Computed values

Compound & Space group & System & Functional & Remark & Result & experimental value \\
\hline
Y4AsP2Se & P2/m & -1.5% biaxial strain in the (001) plane & DFT-PBEsol & - & computed energy band gap 0.00 eV & - \\
thallium antimony telluride & R3m & - & DFT (LDA) & - & volume 32.4 Å³/atom & TlSbTe2 (R-3m): volume = 32.93 Å³/atom (diffraction) \\
CrCo2Zn & Fm-3m & - & RPA@PBEsol & doubtful: it includes the strain energy of another functional's geometry & E_form 0.08 eV per atom & - \\
ordered Sc0.25Ga0.25Al0.5N & Pmm2 & - & DSH & - & computed energy band gap 4.38 eV & - \\
Li3LaAs2 & P-3m1 & lattice parameters set to Li3LaSb2 values & DFT-r2SCAN & - & computed direct band gap 1.442 eV & - \\
ordered BiAl0.75Ga0.25O3 & P-1 & - & SevenNet-0 (machine-learned potential) & - & volume 11.3 Å³/atom & - \\
HfWSn & I4/mmm & - & BLYP & - & E_form 0.05 eV per atom & - \\
Ag3Cu & P63/mmc & - & DFT-r2SCAN & - & 300 K lattice-scattering resistivity in the basal plane 3.070 μΩ cm; phonon-limited resistivity along the c axis at room temperature 2.535 μΩ cm; EPC constant λ 0.204; conduction-electron mean free path at room temperature 30.92 nm & - \\
Fe2IrAl3 & P4/mmm & - & rev-vdW-DF2 & - & net magnetic moment μ 0.18 μB/atom & - \\
Cu2O & Fm-3m & - & optB88-vdW & - & N(E) within ~0.2 eV of EF 1.421 states/eV per atom; average band velocity magnitude at EF 1.051 10⁵ m/s & - \\
ordered RbMg0.5Cd0.5As & P-4m2 & - & BEEF-vdW & - & stiffness matrix element C33 28.62 GPa; stiffness matrix element C44 11.09 GPa; Poisson's ratio (Hill) 0.228; longitudinal wave velocity of the polycrystalline aggregate 3.159 km/s; polycrystalline transverse sound velocity 1.876 km/s; elastic Debye temperature θD 197.5 K & - \\
Ag2CuAsTe4 & I-4 & biaxial ε∥ = +1%, (110) plane & DFT-r2SCAN & - & volume 30.0 Å³/atom & - \\
ordered K0.5Rb0.5AlSe2 & Pm & - & PET-OMAD-S (machine-learned potential) & - & min. optical phonon freq. at Γ (imag. as negative) 21.17 cm^-1 & - \\
AlZrZnSn & Pmmm & - & DFT-r2SCAN & - & crystallographic density Dx 6.738 g/cc; mean nearest-neighbor separation 2.913 angstrom; unit-cell parameter a 4.113 angstrom; unit cell dimension b 4.127 angstrom; unit-cell parameter c 4.389 angstrom; average distance from the Al site to its 12 nearest neighbors 2.978 angstrom & - \\
BaPbZr2O6 & Imm2 & - & HSE12 & - & computed energy band gap 5.17 eV & - \\
gamma-indium monoselenide & R3m & [1-100] axis strained uniaxially by -1% & DD-RSH-CAM & - & computed direct band gap 1.560 eV & unstrained InSe (rhombohedral, R3m): smallest direct gap = 1.35 eV \\
AgAu5TaNbS8 & P-4m2 & - & AM05 & - & Ag6TaNbS8–Au6TaNbS8 mixing energy (P-4m2 endmembers as reference) 1.204 meV per atom & - \\
Mg3BeS2Se2 & R3m & - & DFT (LDA) & - & harmonic mean of the directional hole effective masses 0.569 m_0; G_VRH 16.68 GPa; E_VRH 45.79 GPa; stiffness matrix element C11 81.78 GPa; stiffness matrix element C12 45.99 GPa & - \\
La3InS & Pm-3m & - & DFT-PBEsol & - & N(E) within ~0.2 eV of EF 0.633 states/eV per atom; G_VRH 28.38 GPa; E_VRH 72.97 GPa; stiffness matrix element C11 142.5 GPa; stiffness matrix element C12 13.82 GPa; stiffness matrix element C44 15.20 GPa & - \\
LaY2Cd3 & P-3m1 & - & PET-MAD-S 1.6 (machine-learned potential) & - & volume 27.4 Å³/atom & - \\
TaPd2 & Immm & - & DFT (LDA) & - & volume 14.9 Å³/atom & volume = 15.36 Å³/atom (diffraction) \\
MgCd2S3 & P-3m1 & biaxial ε∥ = +1.5%, (0001) plane & DFT (LDA) & - & volume 18.8 Å³/atom & - \\
LaAlF6 & R-3 & - & DFT-HSE06 & - & computed direct band gap 9.403 eV & - \\
Zr2TiAu & P4/mmm & - & optB86b-vdW & - & computed energy band gap 0.00 eV & - \\